First-principles data

Q: What does r²SCAN+rVV10 give for MgNb2O4 (Pnnm)?
A: The density is 5.88 g/cm³, the formation energy with respect to competing phases is -17 meV per atom and the atomisation energy per atom is 6.62 eV per atom.

Q: What does r2SCAN give for a (1 1 1)-oriented surface of Lu-Mg-Au-Sn compound LuMgAu2Sn2 (No. 115)?
A: The surface formation energy is 1.17 J m⁻².

Task: estimate the r2SCAN result for a (0 0 1)-oriented Ba2GeO4 surface (No. 14).
Answer: surface formation energy 0.67 J m⁻²

Task: estimate the Boltzmann equation in PET-MAD, on a structure that the potential relaxed and DFT didn't result for SiPS (No. 55) (temperature: 300).
Answer: ratio of coherences' conductivity κC to total lattice thermal conductivity at 300 K (Boltzmann equation, machine-learned force field) 0.35 %, fractional four-phonon scattering rate Γ4/Γ_tot of heat-carrying phonons at 300 K from the Boltzmann transport equation (BTE) using an ML interatomic potential 10.0 %, MLIP-BTE mean free path Λ50 at 50% thermal conductivity accumulation at 300 K 63.4 nm, lattice thermal conductivity κa at 300 K (Boltzmann transport, ML potential) 13.38 W/m-K, κL along b at 300 K (BTE, MLIP) 14.30 W/m-K and κph ∥ c (300 K, BTE, ML potential) 39.70 W/m-K

Q: What does r²SCAN+rVV10 give for scandium palladium antimonide (ScPd2Sb) (No. 225)?
A: The density is 9.01 g/cm³, the formation energy with respect to competing phases is 89 meV per atom, the atomisation energy per atom is 4.84 eV per atom and the Fermi-level density of states is 0.32 per eV per atom.

Task: estimate the r2SCAN result for the Y-Ga compound Y5Ga3 (No. 140) (remark: the magnetic order is undecided).
Answer: total magnetic moment per atom 0.12 μB/atom

Q: What does r²SCAN+U give for layered perovskite Nd2Ti2O7?
A: The modulus of elasticity in shear is 80 GPa and the Young's modulus (Y) is 206 GPa.

Task: estimate the r²SCAN+rVV10 result for Ba4Bi2CdZnO12 (No. 166).
Answer: bulk modulus K 118 GPa

Q: What does r2SCAN give for Y3As2Se (No. 71)?
A: The modulus of elasticity in shear is 56 GPa and the Young's modulus (Y) is 138 GPa.

Q: What does r2SCAN give for titanium molybdenum nitride (Ti3MoN4) (No. 221)?
A: The total magnetic moment per atom is 0.00 μB/atom.

Q: What does Boltzmann equation in r²SCAN+U, with Tl's mass set to 39 give for CsTlNi2Cr3O12 (No. 198) (temperature: 300, mass of: Tl, mass: 39.0)?
A: The mean phonon Γ/ω at 300 K (r2SCAN+U BTE, atomic mass of one species altered) is 8.35 %.

Task: estimate the Meep, on r²SCAN+D4 result for lithium lutetium copper telluride (Li2LuCu2Te4) (No. 164).
Answer: wire-grid polarisation extinction ratio for 248 nm light 41.8 dB and transmission of the wire grid at 248 nm 41 %

Task: estimate the AMSET (on r²SCAN's bands) result for rutile HfO2 (wavelength: 213, thickness: 1200, diameter: 40, bias: 3, gap: HSE06, bands: semilocal).
Answer: photodiode electron mobility μn 45.0 cm²/Vs and mobility μp of holes in the photodiode material 14.4 cm²/Vs

Experiment gives ZnRh2O4 (Fd-3m) a volume of 11.12 Å³/atom (diffraction).
Q: What does r2SCAN give for spinel ZnRh2O4?
A: The mean atomic volume is 11.1 Å³ per atom.

Task: estimate the r²SCAN+rVV10 result for Pd2Se2S (Pmmn).
Answer: total magnetic moment per atom 0.00 μB/atom

Q: What does r²SCAN+rVV10 give for lutetium zinc sulfide (Lu2ZnS4) (No. 227)?
A: The calculated Kane energy EP of the lowest direct interband transition is 0.53 eV.

Q: What does r²SCAN, at 300 K with vibrations give for yttrium niobium nitride (YNbN2) (No. 194)?
A: The r2SCAN volume at 300 K including vibrational effects is 12.28 Å³ per atom.

Q: What does r²SCAN+U give for RbNi2GaO6 (C2/m)?
A: The total magnetic moment per atom is 0.00 μB/atom.

Q: What does r2SCAN give for lithium beryllium oxide (Li6BeO4) (No. 186)?
A: The heat of formation is -2.15 eV per atom.

Q: What does r²SCAN+U give for YTi2O5 (Pmn21)?
A: The bulk modulus K is 103 GPa.

Q: What does r²SCAN+U give for titanium tungsten oxide (TiWO4) (No. 65)?
A: The total magnetic moment per atom is 0.00 μB/atom.

Q: What does r²SCAN+rVV10 give for a (0 0 1)-oriented surface of rubidium oxide (Rb4O) (No. 139)?
A: The surface formation energy is 0.12 J m⁻².

Task: estimate the r2SCAN result for TaSi (Cmcm).
Answer: bulk modulus K 213 GPa

Task: estimate the r2SCAN result for barium iridium phosphide (BaIr2P2) (No. 154).
Answer: bulk modulus K 136 GPa

Task: estimate the r2SCAN result for Zr4BeB3N2 (R3m).
Answer: modulus of elasticity in shear 175 GPa and Young's modulus (Y) 419 GPa

Task: estimate the r2SCAN result for MgZr2Te3 (R-3m).
Answer: modulus of elasticity in shear 48 GPa and Young's modulus (Y) 119 GPa

Task: estimate the r²SCAN+U result for sodium nickel oxide (NaNiO2) (No. 59).
Answer: heat of formation -1.35 eV per atom

Q: What does r²SCAN+rVV10 give for rubidium praseodymium cadmium sulfide (RbPrCdS3) (No. 63)?
A: The bulk modulus K is 28 GPa.

Q: What does r²SCAN+U give for a (10-10)-oriented surface of aluminum hafnium molybdenum oxide (AlHfMo3O8) (No. 186)?
A: The surface formation energy is 1.73 J m⁻².

Q: What does r2SCAN give for lithium aluminum oxide (Li4Al20O31) (No. 146)?
A: The density is 3.58 g/cm³, the formation energy with respect to competing phases is 33 meV per atom and the atomisation energy per atom is 6.18 eV per atom.

Task: estimate the r2SCAN result for platinum hafnium oxide (Pt6HfO8) (No. 225).
Answer: modulus of elasticity in shear 42 GPa and Young's modulus (Y) 118 GPa

Q: What does r2SCAN give for praseodymium rhenium boride (PrRe4B4) (No. 86)?
A: The mean atomic volume is 13.1 Å³ per atom.